Computed values

PBE run on TiTaRu2 in P4/mmm finished: electronic density of states near the Fermi level (within about 0.2 eV) = 0.772 states/eV per atom, ⟨vF⟩ = 3.301 10⁵ m/s
r²SCAN+rVV10 run on B1 Ga1 N4 Sb2 in No. 25 finished: electronic density of states near the Fermi level (within about 0.2 eV) = 0.261 states/eV per atom
LAK run on Mo1 Se4 Ta1 in No. 187 finished: electronic density of states near the Fermi level (within about 0.2 eV) = 0.397 states/eV per atom
PBEsol run on corundum-type dititanium trioxide, under biaxial strain of +3% in the (0001) plane, other dimensions fixed (remark: doubtful) finished: electronic density of states near the Fermi level (within about 0.2 eV) = 0.379 states/eV per atom
LDA run on Al8 Ca1 Y1 in No. 65, +2.4% uniaxial strain parallel to [010] finished: electronic density of states near the Fermi level (within about 0.2 eV) = 0.449 states/eV per atom, strain energy per atom = 2.713 meV per atom, tension-positive uniaxial stress = 2.138 GPa
LDA run on monteponite (cadmium monoxide), at 16 gigapascals finished: electronic density of states near the Fermi level (within about 0.2 eV) = 0.030 states/eV per atom
LAK run on B2 cobalt monoaluminide finished: electronic density of states near the Fermi level (within about 0.2 eV) = 0.324 states/eV per atom, ⟨vF⟩ = 2.760 10⁵ m/s, Drude ħω_p (rms average over x, y and z) = 3.410 eV, bulk resistivity × MFP, directional mean = 22.98 10⁻¹⁶ Ω m²
PBE+rVV10L run on S2 Se2 V1 W1 in No. 156, -1% (0001) biaxial strain finished: electronic density of states near the Fermi level (within about 0.2 eV) = 0.253 states/eV per atom, spin polarization ratio near the Fermi energy = -34.78 %, largest on-site spin moment = 0.751 μ_B
r²SCAN+rVV10 run on Mo1 S3 Se1 Ti1 in No. 156, uniaxially strained by -1.5% along [11-20], zero transverse strain (remark: doubtful: the average over energy may be far from the value at the Fermi level itself, and can even change the other way) finished: electronic density of states near the Fermi level (within about 0.2 eV) = 0.122 states/eV per atom
r2SCAN run on S1 Sn1 Te1, nanosheet finished: electronic density of states near the Fermi level (within about 0.2 eV) = 0.175 states/eV per atom
WC run on Au3 Fe1 in No. 12 finished: electronic density of states near the Fermi level (within about 0.2 eV) = 0.687 states/eV per atom, ⟨vF⟩ = 4.120 10⁵ m/s, spin polarization ratio near the Fermi energy = -60.63 %, largest on-site spin moment = 2.949 μ_B [experiment: Au3 Fe1 (alloy, Fm-3m): ordered moment 3 μB (for Fe, SQUID magnetometry)]
revPBE+D3(BJ) run on Ag2 Cu1 Sn1 in No. 6 finished: electronic density of states near the Fermi level (within about 0.2 eV) = 0.284 states/eV per atom